Computed values

Compound	Symmetry	System	measured	Theory	Result
monoclinic cobalt diarsenide (CoAs2)	P21/c	-	band gap 0.35 eV (thermal gap, approximate)	HSE06	calculated band gap 0.28 eV
monoclinic Ga7BN8	Cm	-	-	DD-RSH-CAM with spin-orbit coupling	calculated band gap 3.81 eV
tetragonal La4SbTe7	P-4m2	-	-	r2SCAN+rVV10	density 6.88 g/cm³; energy above competing phases 1 meV/atom; cohesive energy 4.71 eV/atom; states at Fermi level 0.16 per eV per atom
monoclinic strontium dialuminate (SrAl4O7)	C2/c	-	volume 13.03 Å³/atom (diffraction)	r2SCAN0	volume 12.9 Å³/atom
double perovskite NiMnSc2O6	-	(111) facet	-	r2SCAN	ionization potential 5.99 eV
orthorhombic sodium strontium tantalum oxide (Na3Sr2TaO6)	Fddd	-	-	PBE0	magnetic moment 0.00 μB/atom
Cu2ZnSiTeSe3	Cm	(111) surface	-	r2SCAN+rVV10	surface energy 0.58 J/m2
monoclinic bismuth tetratitanate (Bi2Ti4O11)	C2/m	-	Bi2Ti4O11 (monoclinic, C2/c): optical gap 3.24 eV (powder, UV-Vis diffuse reflectance)	r2SCAN	calculated band gap 2.50 eV
rhombohedral potassium terbium oxide (KTbO2)	R-3m	-	-	r2SCANh	static dielectric constant 13.5
hexagonal barium aluminum germanide (BaAlGe)	P-6m2	-	-	G0W0@r2SCAN	lifetime of electrons at 2 eV by G0W0 4.2 fs; inelastic mean free path of electrons at 2 eV by G0W0 3.02 nm; inelastic mean free path of electrons at 5 eV by G0W0 1.1 nm; lifetime of holes at 2 eV by G0W0 4.9 fs; inelastic mean free path of holes at 2 eV by G0W0 1.7 nm
LuMn6AlGe5	P6mm	-	-	r2SCAN	shear modulus 86 GPa; Young's modulus 211 GPa
Nd2Cu2Hg	Cmmm	-	-	r2SCAN	width of the hyperbolic range of photon energy 0.00 eV; chroma C* 11; lightness L* 78; redness a* 3; yellowness b* 11; least plasma energy over polarisations 3.58 eV